DFT results

* Zr<sub>2</sub>Ti<sub>2</sub>CoPt in C2/m, -1% (100) biaxial strain: PBEsol density of electronic states g(E) within roughly 0.2 eV on either side of the Fermi level 0.969 states/eV per atom, strain energy per atom 2.535 meV per atom, average of the two in-plane principal stresses (tension taken as positive) -2.270 GPa
* Al4Se3S in P3m1, +1% uniaxial strain along [11-20]: r2SCAN+D3(BJ)-ATM strain energy per atom 0.705 meV per atom, uniaxial tensile stress (negative in compression) 0.924 GPa
* W3MoS8 in P-6m2: r2SCAN+D3(BJ) computed energy gap 0.93 eV; vs observed: Mo0.25W0.75S2 (alloy, P63/mmc): optical gap = 1.9 eV (1 layer, reflectance contrast at room temperature)
* ordered Sn<sub>0.75</sub>Si<sub>0.25</sub>O<sub>2</sub> in P2/m, at 10 GPa: PBE0@PBE computed energy gap 4.54 eV
* SnV2CGe2 in P3m1: PET-OMat-S (machine-learned potential) (remark: doubtful: it includes the strain energy of another functional's geometry) formation energy 0.39 eV/atom
* VNbO4 in Cmmm, at 16 GPa: PET-OMat-S (machine-learned potential) average volume per atom 10.8 Å³ per atom
* VO2 in Fm-3m: AM05 magnetic moment per atom 0.33 μ_B/atom
* HfCrN<sub>2</sub> in P-3m1: PET-OMat-S (machine-learned potential) formation energy -0.93 eV/atom
* SrAg<sub>5</sub> in P6/mmm: MS2 density of electronic states g(E) within roughly 0.2 eV on either side of the Fermi level 0.406 states/eV per atom
* indium monosulfide in Fm-3m, using the InSe cell parameters: PBE density of electronic states g(E) within roughly 0.2 eV on either side of the Fermi level 0.573 states/eV per atom, mean magnitude of the group velocity on the Fermi surface 6.749 10⁵ m/s, elastic modulus C<sub>11</sub> 17.49 GPa, elastic modulus C<sub>12</sub> 37.65 GPa, elastic modulus C<sub>44</sub> 19.53 GPa
* BeZn<sub>3</sub>Te<sub>4</sub> in Cm, ε_[001] = +3%, uniaxial: MACE-MPA-0 (machine-learned potential) strain energy per atom 4.862 meV per atom, uniaxial tensile stress (negative in compression) 1.868 GPa
* PtPdTe4 in C2/m, +1.6% biaxial strain in the (001) plane, other dimensions held: PBEsol mean NN distance 2.705 Å, shortest Pd nearest-neighbour distance 2.706 Å, longest center-to-vertex distance in the Pd coordination polyhedron 2.724 Å
* GeSi3 in P-4m2: MS2 computed minimum direct energy gap 1.083 eV
* ScAlN2 in R-3m, +2% uniaxial strain along [11-20]: PBEsol computed energy gap 0.67 eV
* Nb<sub>6</sub>Fe<sub>6</sub>CuZn<sub>16</sub> in Fm-3m: PBE largest local spin magnetic moment μ<sub>spin</sub> 2.250 μB
* AgSn<sub>2</sub> in P6/mmm: r2SCAN average volume per atom 24.2 Å³ per atom
* Sr<sub>2</sub>GaNbO<sub>6</sub> in P4/mmm: PBEsol average volume per atom 12.4 Å³ per atom
* Hf<sub>6</sub>BSnSi in P-6, using the Ti<sub>6</sub>BSnSi cell parameters: PBEsol computed energy gap 0.00 eV
* InGaAl2N4 in P3m1, +1% biaxial strain in the (0001) plane: PBE strain component in the direction normal to (0001) -0.506 %
* ordered GeSe<sub>0.5</sub>Te<sub>0.5</sub>, freestanding sheet, ΔL/L<sub>0</sub> = +2% along the in-plane direction orthogonal to a shortest lattice vector, other dimensions clamped: rev-vdW-DF2 computed minimum direct energy gap 0.765 eV
* Al<sub>2</sub>NP in Amm2: rVV10 (remark: without LO-TO splitting) ω<sub>max</sub>(Γ) 869 cm-1
* MoSeTe, freestanding sheet: PBE (remark: doubtful) electron affinity (EA) 4.23 eV
* selenium in P3<sub>1</sub>21, +3% (0001) biaxial strain: LDA average volume per atom 23.7 Å³ per atom; vs observed: unstrained Se (P3221): volume = 27.10 Å³/atom (diffraction)
* Ta<sub>2</sub>CSi in Pmc2<sub>1</sub>: PBEsol average volume per atom 13.7 Å³ per atom